Ge2HfZrO6 (space group P4/mmm) by HSE06@PBE → theoretical smallest valence-to-conduction band gap at the same k-point 2.814 eV
tetragonal perovskite PbTiO₃, uniaxial strain ∥ [100]: -1.5% by DFT-HSE06 → theoretical smallest valence-to-conduction band gap at the same k-point 3.800 eV
B₈N₇As (space group Fmm2) by GFN1-xTB (tight binding) → theoretical smallest valence-to-conduction band gap at the same k-point 1.827 eV
GeSi₃O₈ (space group P3m1) by DFT-PBE → theoretical smallest valence-to-conduction band gap at the same k-point 4.767 eV
magnesium zinc oxide Mg₂ZnO₃ (space group P3̄m1) by DFT (LDA) → theoretical smallest valence-to-conduction band gap at the same k-point 2.956 eV
sodium bismuth oxide NaBiO₃ (space group R3c) by rSCAN → theoretical smallest valence-to-conduction band gap at the same k-point 0.899 eV
B1 ZnO, under +4.5% shear between [110] and [001] by PBE+D3(BJ) → theoretical smallest valence-to-conduction band gap at the same k-point 2.040 eV; vs experiment: unstrained ZnO (wurtzite, P63mc): band gap 3.44 eV (single crystal, 10 K, photoluminescence)
Si₂N₂O (space group Cmc2₁), +3% (001) biaxial strain by GW (G₀W₀@PBE) → theoretical smallest valence-to-conduction band gap at the same k-point 6.665 eV